Crystal	Symmetry	Case	Functional	Remark	Result	experiment
delta-gallium(II) selenide	-	isolated sheet, 2L	LDA	-	electron affinity 4.2 eV	GaSe (phase not stated): electron affinity = 3.35 eV
AlBSb2	R3m	(11-20) surface, 6.0 Å film	r2SCAN	-	work function 4.1 eV	-
orthorhombic La3Sn7	#65	(100) face, 9.1 Å thick	r2SCAN	doubtful	density of states within about 0.2 eV of the Fermi level 0.499 states/eV per atom	-
orthorhombic ordered Sn0.5Si0.5O2	#65	O-site N (NO) (4-fold site), 6.25% N doping	PBEsol	-	net spin moment of the cell 1 μB; largest spin moment on one atom 0.608 μB	-
WNbSi4	C2/m	Re substituting for Nb, 1 in 6	PBE	-	density of states within about 0.4 eV of the Fermi level 0.247 states/eV per atom	-
rock-salt zirconium monocarbide	-	(001) face, 11.8 Å thick	r2SCAN	-	work function 4.1 eV	ZrC (Fm-3m): work function = 3.5 eV
orthorhombic TiW2ReS8	#25	-	PBE	doubtful: it includes the strain energy of another functional's geometry	formation energy -0.8 eV per atom	-
cubic CuRu3	#221	-	PBE	-	net magnetic moment 0.4 μB per atom	-
stishovite (SiO2)	P42/mnm	(001) surface, 5.4 Å film	HSE06@PBE	-	electron affinity 3.1 eV	SiO2 (amorphous): electron affinity = 0.9 eV (298 K)
ZrGeSb	P4/nmm	(100) surface, 9.5 Å film	PBEsol	-	mean distance to the nearest neighbour 2.793 Å; distance between the film's outermost nuclei 7.652 Å; shortest distance between two atoms 2.624 Å	-
tetragonal CaYAsS	#123	(110) face, 11.4 Å thick	PBE	-	ionization potential 3.9 eV	-
rhombohedral PtCoO2	#166	-	LDA	doubtful	density of states within about 0.2 eV of the Fermi level 0.212 states/eV per atom	-